half-Heusler IrMnSn
functional: PET-OMat (a learned potential that was trained on PBE), at its own relaxed structure and not DFT's
formation energy: -0.07 eV per atom

aluminum bromide (AlBr3) (P21/c), on the r2SCAN+rVV10 structure
functional: RPA
formation energy: -1.32 eV per atom
measured: formation enthalpy = -526 kJ/mol, or -1.36 eV/atom (298 K)

tetragonal pentavanadium trisilicide
functional: DFT-PBE
formation energy: -0.59 eV per atom
measured: formation enthalpy = -400 kJ/mol (298 K)

B2 RhSc (Pm-3m)
functional: RPBE
formation energy: -0.99 eV per atom
measured: formation enthalpy = -189 kJ/mol

TmPt3 (Pm-3m)
functional: AM05
formation energy: -1.06 eV per atom
measured: formation enthalpy = -364.4 kJ/mol, or -0.9442 eV/atom (powder, direct synthesis calorimetry)

Au2Y (I4/mmm)
functional: r2SCAN+rVV10
formation energy: -0.91 eV per atom
measured: formation enthalpy = -253.8 kJ/mol (high-temperature direct synthesis calorimetry)

C15 CaAl2 (Fd-3m)
functional: AM05
formation energy: -0.31 eV per atom
measured: formation enthalpy = -100 kJ/mol

Cu3SbSe3 (Pnma)
functional: vdW-DF3-opt2
formation energy: -0.12 eV per atom
measured: formation enthalpy = -164 kJ/mol (at 298 K, by electromotive force measurements)

aluminum oxychloride (AlOCl) (Pmmn)
functional: LAK
formation energy: -2.63 eV per atom
measured: formation enthalpy = -794.8 kJ/mol, or -2.746 eV/atom (powder, 298 K, solution calorimetry)

monazite-type lanthanum vanadate
functional: r2SCAN+rVV10
formation energy: -3.32 eV per atom

iron(II) bromide (FeBr2) (P-3m1)
functional: DFT (r2SCAN)
formation energy: -0.72 eV per atom
measured: formation enthalpy = -59.5 kcal/mol, or -0.86 eV/atom (298 K)

ytterbium telluride (YbTe) (Fm-3m)
functional: BEEF-vdW
formation energy: -1.53 eV per atom

GeLi2PbS4 (I-42m)
functional: optB86b-vdW
formation energy: -0.88 eV per atom

LaIn3 (Pm-3m)
functional: r2SCAN+rVV10
formation energy: -0.60 eV per atom
measured: formation enthalpy = -0.542 eV/atom (AuCu3 type, 298 K, calorimetry)

cesium chromate (Cs2CrO4) (Pnma)
functional: vdW-DF2
formation energy: -2.36 eV per atom
measured: formation enthalpy = -341.57 kcal/mol (298 K)

spinel CdEr2S4
functional: BLYP
formation energy: -1.78 eV per atom

rock-salt LaS (Fm-3m), on the r2SCAN+rVV10 structure
functional: RPA
formation energy: -2.31 eV per atom
measured: formation enthalpy = -456 kJ/mol, or -2.363 eV/atom (298 K)

F2S3SnSr2 (Pnma)
functional: LAK
formation energy: -2.45 eV per atom

Cd4I3P2 (Pbca)
functional: DFT (LDA)
formation energy: -0.31 eV per atom

Fe2P-type GePt2
functional: optB86b-vdW
formation energy: -0.35 eV per atom

AlB2-type chromium diboride
functional: PET-OMat (a learned potential that was trained on PBE), at its own relaxed structure and not DFT's
formation energy: -0.34 eV per atom
measured: formation enthalpy = -130 kJ/mol (298 K)

BaY2ZnO5 (Pnma)
functional: B3LYP
formation energy: -3.15 eV per atom

NaP2S6Yb (P-1)
functional: vdW-DF-cx
formation energy: -0.85 eV per atom

α-sodium thioantimonate
functional: r2SCAN+D3
formation energy: -0.97 eV per atom